Computed values

In experiments on SiF4 (I-43m), the volume is 15.83 Å³/atom (diffraction). With optB86b-vdW, we obtain for SiF4 (space group I-43m) a volume per atom of 15.7 Å3/atom. With HSEsol, we obtain for Cs2LiTlF6 (space group Fm-3m) a volume per atom of 16.4 Å3/atom. With r²SCAN+rVV10, we obtain for W3S14 (space group C2) (no spin) a volume per atom of 23.8 Å3/atom. Experimentally, AgAlS2 (I-42d) has a volume of 20.80 Å³/atom (diffraction). Calculations on chalcopyrite AgAlS2 with r²SCANh yield a volume per atom of 21.2 Å3/atom.